[r2SCAN+D3(BJ)] rhombohedral Te2Se [No. 160]: unit cell dimension a = 4.065 angstrom, unit-cell parameter c = 19.41 angstrom
[r2SCAN] rhombohedral PtBa4O6 [No. 167], substitutional Fe on the Pt site (Fe_Pt), 1 in 4: unit cell dimension a = 10.22 angstrom, unit-cell parameter c = 12.71 angstrom, mean dopant–neighbour distance over the 6 closest atoms = 2.016 angstrom, volume change per atom = -0.362 %
[r2SCAN] hexagonal MnBaCO3F2 [No. 176]: unit cell dimension a = 4.915 angstrom, unit-cell parameter c = 9.830 angstrom; vs measured: a = 4.912, c = 9.919 Å (diffraction)
[r2SCAN] rock-salt lutetium bismuthide, substitutional Si on the Bi site (Si_Bi), 25% Si: unit cell dimension a = 6.091 angstrom, mean dopant–neighbour distance over the 6 closest atoms = 3.046 angstrom, volume change per atom = -5.503 %
[HSE06] Bi2Se3O10 [C2/c], P substituting for Bi, 1 in 4: unit cell dimension a = 17.18 angstrom, b lattice parameter = 7.546 angstrom, unit-cell parameter c = 8.312 angstrom, volume change per atom = 3.370 %
[HSE06] orthorhombic Zn3Rb2S4 [No. 72], substitutional Se on the S site (Se_S), 1 in 16: unit cell dimension a = 5.819 angstrom, b lattice parameter = 11.19 angstrom, unit-cell parameter c = 13.70 angstrom, mean dopant–neighbour distance over the 3 closest atoms = 2.494 angstrom, volume change per atom = 0.847 %
[r2SCAN] Ba2CuH6 [I4/mmm]: unit cell dimension a = 4.023 angstrom, unit-cell parameter c = 14.86 angstrom, density = 4.754 g cm⁻³, average nearest-neighbour interatomic distance = 2.119 angstrom, mean nearest-neighbour (NN) distance of copper for a coordination number of 2 = 1.562 angstrom
[r2SCAN] monoclinic AlMo4Nb2Ti [No. 12]: unit cell dimension a = 7.798 angstrom, b lattice parameter = 4.506 angstrom, unit-cell parameter c = 7.771 angstrom, density = 8.320 g cm⁻³, average nearest-neighbour interatomic distance = 2.713 angstrom, mean nearest-neighbour (NN) distance of aluminum for a coordination number of 8 = 2.772 angstrom
[r2SCAN+rVV10] rhombohedral Sb2Se2Te [No. 160], substitutional Fe on the Sb site (Fe_Sb) (next to 3 Se and 3 Te), 1 in 14: unit cell dimension a = 4.097 angstrom, unit-cell parameter c = 29.66 angstrom, mean dopant–neighbour distance over the 6 closest atoms = 2.734 angstrom, volume change per atom = -1.197 %
[r2SCAN+rVV10] triclinic Mo3Ta2S5Se5 [No. 1]: unit cell dimension a = 3.311 angstrom, b lattice parameter = 6.561 angstrom, unit-cell parameter c = 14.43 angstrom
[PBEsol] tetragonal tungstic oxide [No. 113], substitutional Bi on the W site (Bi_W), 25% Bi: unit cell dimension a = 7.793 angstrom, unit-cell parameter c = 3.876 angstrom, mean dopant–neighbour distance over the 6 closest atoms = 2.057 angstrom, volume change per atom = 5.421 %
[rVV10] hexagonal niobium diselenide [No. 194], substitutional Sb on the Nb site (Sb_Nb) (site 1 of 2), 1 in 12: unit cell dimension a = 3.585 angstrom, unit-cell parameter c = 24.88 angstrom, mean dopant–neighbour distance over the 6 closest atoms = 2.775 angstrom, volume change per atom = 2.558 %
[r2SCAN] monoclinic In4N3As [No. 8], substitutional Al on the In site (Al_In) (next to 4 N), 1 in 16: unit cell dimension a = 13.68 angstrom, b lattice parameter = 3.677 angstrom, unit-cell parameter c = 6.417 angstrom, mean dopant–neighbour distance over the 4 closest atoms = 2.038 angstrom, volume change per atom = -2.259 %
[r2SCAN] monoclinic Ni6Pt2Ge3Si5 [No. 6]: unit cell dimension a = 7.828 angstrom, b lattice parameter = 3.470 angstrom, unit-cell parameter c = 7.859 angstrom
[r2SCAN] tetragonal Zn2Cd2SeTe3 [No. 115], substitutional Au on the Cd site (Au_Cd), 1 in 8: unit cell dimension a = 4.348 angstrom, unit-cell parameter c = 12.62 angstrom, mean dopant–neighbour distance over the 4 closest atoms = 2.718 angstrom, volume change per atom = -1.097 %
[PBEsol] DyAl3 [Pm-3m]: unit cell dimension a = 4.202 angstrom, density = 5.449 g cm⁻³, average nearest-neighbour interatomic distance = 2.971 angstrom, shortest nearest-neighbor distance = 2.971 angstrom; vs measured: DyAl3 (phase not stated): density = 5.267 g/cm³ (X-ray density)
[r2SCAN] tetragonal TiZrSi2Se2 [No. 99]: unit cell dimension a = 3.520 angstrom, unit-cell parameter c = 8.676 angstrom
[r2SCAN] hexagonal Nb2Ti3Ge3 [No. 193], substitutional vanadium on the Ti site, 1 in 12: unit cell dimension a = 7.641 angstrom, unit-cell parameter c = 5.300 angstrom, mean dopant–neighbour distance over the 5 closest atoms = 2.658 angstrom, volume change per atom = -0.282 %
[r2SCAN] monoclinic Ga2V2Nb [No. 12]: unit cell dimension a = 9.011 angstrom, b lattice parameter = 3.402 angstrom, unit-cell parameter c = 6.580 angstrom
[r2SCAN] triclinic Mo8WTa3 [No. 1], substitutional vanadium on the Mo site (site 1 of 8), 1 in 16: unit cell dimension a = 5.283 angstrom, b lattice parameter = 6.364 angstrom, unit-cell parameter c = 6.919 angstrom, mean dopant–neighbour distance over the 8 closest atoms = 2.744 angstrom, volume change per atom = -0.583 %
[r2SCAN] orthorhombic Ir6VTi5 [No. 71]: unit cell dimension a = 4.148 angstrom, b lattice parameter = 6.969 angstrom, unit-cell parameter c = 12.22 angstrom, density = 13.58 g cm⁻³, average nearest-neighbour interatomic distance = 2.608 angstrom, shortest nearest-neighbor distance = 2.578 angstrom
[r2SCAN] Zr6AgIn [Pm-3], Ga substituting for In, 1 in 4: unit cell dimension a = 5.571 angstrom, mean dopant–neighbour distance over the 12 closest atoms = 3.079 angstrom, volume change per atom = -0.968 %
[r2SCAN] tetragonal Pd2SrSb2 [No. 129]: unit cell dimension a = 4.676 angstrom, unit-cell parameter c = 10.73 angstrom, density = 7.699 g cm⁻³, average nearest-neighbour interatomic distance = 2.838 angstrom, shortest nearest-neighbor distance = 2.647 angstrom; vs measured: a = 4.637, c = 10.668 Å (CaBe2Ge2 type, polycrystal, 298 K, 1.9 K superconducting phase (HSP), powder XRD)
[r2SCAN+rVV10] tetragonal MoOBr4 [No. 79]: unit cell dimension a = 8.884 angstrom, unit-cell parameter c = 3.932 angstrom
[r2SCAN] PdIn3 [Cmcm]: unit cell dimension a = 4.098 angstrom, b lattice parameter = 9.811 angstrom, unit-cell parameter c = 8.659 angstrom, density = 8.603 g cm⁻³, average nearest-neighbour interatomic distance = 2.804 angstrom, mean nearest-neighbour (NN) distance of indium for a coordination number of 3 = 2.856 angstrom
[r2SCAN] Zr3GeN [Cmcm]: unit cell dimension a = 3.497 angstrom, b lattice parameter = 11.19 angstrom, unit-cell parameter c = 8.636 angstrom
[r2SCAN] Nb2Co3Al [P63/mmc]: unit cell dimension a = 4.879 angstrom, unit-cell parameter c = 7.576 angstrom, density = 8.285 g cm⁻³, average nearest-neighbour interatomic distance = 2.482 angstrom, shortest nearest-neighbor distance = 2.353 angstrom
[r2SCAN] hexagonal Zn6Au4Sr [No. 187], substitutional Cd on the Au site (Cd_Au) (9-fold site), 25% Cd (remark: doubtful: the k-mesh, or the interpolation on it, may be too coarse): unit cell dimension a = 7.340 angstrom, unit-cell parameter c = 4.380 angstrom
[r2SCAN+rVV10] rhombohedral In3Te4 [No. 166], substitutional Rh on the In site (Rh_In) (site 2 of 2), 1 in 12: unit cell dimension a = 4.249 angstrom, unit-cell parameter c = 40.54 angstrom, mean dopant–neighbour distance over the 6 closest atoms = 2.713 angstrom, volume change per atom = -2.638 %
[r2SCAN] Ac2CoSnO6 [C2/m] (remark: not the ground state): unit cell dimension a = 9.989 angstrom, b lattice parameter = 5.726 angstrom, unit-cell parameter c = 5.816 angstrom
[r2SCAN] CuGeAsTe [R3m], Sn substituting for As, 1 in 7: unit cell dimension a = 4.118 angstrom, unit-cell parameter c = 20.27 angstrom, mean dopant–neighbour distance over the 4 closest atoms = 2.658 angstrom, volume change per atom = 1.011 %
[r2SCAN] tetragonal InNi6Ta [No. 123]: unit cell dimension a = 3.662 angstrom, unit-cell parameter c = 7.315 angstrom